Calculated properties

DFT (PBEsol) gives mullite-type Bi2Ga4O9 a formation energy from the elements of -1.7 eV atom⁻¹.
a fit to the RPA's screening (on r2SCAN's bands) predicts that orthorhombic CaAlO(BO3) [Ccc2, #37] has a screening parameter of 1.38 Å⁻¹.
r2SCANh predicts that monoclinic ZnMnSi2O6 [P2_1/c, #14] has a formation energy from the elements of -2.6 eV atom⁻¹.
r2SCAN+rVV10 predicts that rhombohedral ZnInAsS [R3m, #160] has a ρ_calc of 4.97 g cm⁻³, an E_hull (compound itself excluded from the hull) of 114 meV/atom and an atomisation energy per atom of 3.16 eV atom⁻¹.
DFT (r2SCAN) predicts that the (110) orthorhombic Zr4GeN2 surface [Cmcm, #63] has a WF of 2.8 eV.
DFT (LDA) gives the (01-18) rhombohedral Ca2Al7 surface [R-3m, #166] a surface formation energy of 1.0 J m-2.
r2SCAN+U gives orthorhombic Ba8Mn8O23 [Amm2, #38] an average volume per atom of 14 Å³/atom.
r2SCAN+rVV10 predicts that orthorhombic ZrCoP [Pnma, #62] has a ρ_calc of 7.32 g cm⁻³, an E_hull (compound itself excluded from the hull) of -75 meV/atom, an atomisation energy per atom of 6.01 eV atom⁻¹ and a total density of states (TDOS) at E_F of 0.14 per eV per atom.
DFT (r2SCAN) predicts that the (101) monoclinic ZnGa2Ge3Te2 surface [C2, #5] has a surface formation energy of 0.6 J m-2.
DFT (r2SCAN) predicts that cubic SrLa2O4 [Fd-3m, #227] has a formation energy from the elements of -3.4 eV atom⁻¹.
DFT (r2SCAN) gives orthorhombic V3Zn [Cmmm, #65] a shear modulus of elasticity of 47 GPa and a modulus of elasticity of 126 GPa.
DFT (r2SCAN) gives Ca4Fe2O7 [Cmce] an elongation ratio of the Wulff shape of 1.01, a Wulff shape flatness of 1.01, a percentage of total facet area from the dominant form in the equilibrium morphology of 30 %, a weighted surface energy γ̄ (Wulff shape) of 0.962 J m-2, a formation energy of a 5 nm nanoparticle of -2.522 eV atom⁻¹ and a degree of sphericity of the equilibrium crystal habit of 0.87.
BEEF-vdW, on RPBE's structures predicts that the (10-12) trigonal ScHf2N3 surface [P-3m1, #164] has an adsorption energy ΔE_H calculated with the BEEF-vdW functional of -0.44 eV.
DFT (r2SCAN) predicts that monoclinic gold diantimonide (AuSb2) [C2/c, #15] has a formation energy from the elements of 0.0 eV atom⁻¹. When AuSb2 (Pa-3) is measured, the formation enthalpy is -16.2 kJ/mol (298 K, solution calorimetry in liquid Sb).
HSE06, as a correction to r2SCAN+rVV10 predicts that the (100) surface of Mg2GeO4 [Fd-3m] has an ionisation potential at the HSE06 level of 10.00 eV and an electron affinity χ of the lowest-energy surface calculated with HSE06 of 4.72 eV.
the study of a defect (r2SCAN, against HSE06's band edges) predicts that a zinc interstitial in orthorhombic Cu2CdSiS4 [Pmn2_1, #31] has a defect formation enthalpy at mid-gap E_F under the growth conditions most favourable to the defect of 2.62 eV and an interstitial formation energy at mid-gap (elemental reference) of 1.72 eV.
r2SCANh gives triclinic Sr16Y7Bi8SnO48 [P-1, #2] a ρ_calc of 6.48 g cm⁻³ and an E_hull (compound itself excluded from the hull) of 20 meV/atom.
DFT (r2SCAN) gives Cu2Ga2TeSe3 [C2] an incompressibility of 65 GPa.
r2SCAN+rVV10 predicts that a neutral Se vacancy in 3R-NbSe2 [R3m] has a vacancy-induced Δμ_tot of -8.18 μB.
r2SCAN+rVV10 gives tetragonal Mg4Hg11CrS16 [I-42m, #121] (remark: the magnetic order is undecided) a net spin moment of 0.1 μB per atom.
the study of adsorption in HSE06+D4 (starting from r2SCAN+rVV10's structures) predicts that the (110) cubic Ag3Zn4F12 surface [Im-3, #204] has a H adsorption energy (HSE06+D4) of -1.85 eV.
DFT (r2SCAN) gives the (01-18) rhombohedral PrMg2Ni7Al2 surface [R-3m, #166] (NM calculation) a surface formation energy of 1.6 J m-2.
DFT (r2SCAN) gives the (114) tetragonal Mg7Au2In surface [I4/mmm, #139] a surface formation energy of 0.8 J m-2.
DFT (r2SCAN) gives orthorhombic Ho2Ni3Si5 [Ibam, #72] a formation energy from the elements of -0.8 eV atom⁻¹.